DFT results

compound, space group, case, functional, remark, result, expt.
tetragonal BaSrTi₂O₆, P4/mmm, -, PBEsol, -, ΔH_f -3.2 eV atom⁻¹, -
gamma-GaSe, R3m, biaxially strained by +2.4% in the (0001) plane, GW (G0W0 from PBE), -, computed minimum direct band gap 1.276 eV, unstrained GaSe (R3m): band gap = 2.0 eV
LiGaS2, P-3m1, -1.5% biaxial strain in the (0001) plane, GLLB-SC, -, computed minimum direct band gap 3.203 eV, "unstrained LiGaS2 (orthorhombic Pna21): band gap = 4.15 eV (single crystal, optical absorption)"
monoclinic GaAlP₂, Cm, -, PBEsol, -, directionally averaged hole effective mass (harmonic mean) 0.340 mₑ, -
tetragonal TiRuO₄, P-42₁m, uniaxial [001] strain of -1%, PBE, without LO-TO splitting, ω_max(Γ) 700 cm-1, -
monoclinic Mo₄S₃Se₅, Pm, uniaxial [100] strain of +0.5%, HSE06@PBE, -, computed minimum direct band gap 1.617 eV, -
trigonal Ga₅AlN₆, P31m, -, PBE, -, effective mass of electrons 0.19 mₑ, -
zinc-blende GaN, F-43m, +2.4% biaxial strain in the (110) plane, PBEsol, -, atomic volume 12 Å³ per atom, unstrained GaN (P63mc): volume = 11.52 Å³/atom (diffraction)
hexagonal CdTe, -, -, PBEsol, -, a-axis length 4.592 Å; length of lattice vector c 7.529 Å; volumetric mass density 5.798 g/cm^3; nearest-neighbor distance averaged over all atoms 2.815 Å, "a = 4.57, c = 7.47 Å (hexagonal), density = 5.9 g/cm³ (wurtzite, 300 K)"
orthorhombic Ta₂O₅, Pbam, "+2.4% (010) biaxial strain, out-of-plane dimension fixed", HSE06@PBE, -, computed minimum direct band gap 4.780 eV, "unstrained Ta2O5 (Amm2): band gap = 4.0 eV (powder, diffuse reflectance)"
Ge2SiN4, R3m, -1.5% biaxial strain in the (0001) plane, PBE, -, a-axis length 5.670 Å; length of lattice vector c 14.14 Å; volumetric mass density 5.802 g/cm^3; nearest-neighbor distance averaged over all atoms 1.865 Å; shortest bond length from Si to its first coordination sphere 1.803 Å; longest center-to-vertex distance in the Si coordination polyhedron 1.937 Å, -
Mo2S3Se, P-3m1, +3% shear strain between [1-100] and [11-20], MACE-MPA-0+D3(BJ) (machine-learned potential), -, strain energy 5.413 meV per atom; tangential stress 3.140 GPa, -
cubic Ti₄Co₇Ge₆, Im-3m, -, PBEsol, -, atomic volume 13 Å³ per atom, -
orthorhombic Sc₄O₄TeSe, Cmmm, -, SevenNet-l3i5 (machine-learned potential), without LO-TO splitting, ω_max(Γ) 589 cm-1, -
tetragonal ScAuZr₂O₆, I-42m, lattice fixed to that of ScAgZr₂O₆, r2SCAN, -, computed bandgap energy 0.4 eV, -
orthorhombic HfZr₃O₈, Amm2, biaxially strained by -3% in the (001) plane, SevenNet-0 (machine-learned potential), -, strain energy 33.40 meV per atom; mean in-plane stress (negative in compression) -15.48 GPa, -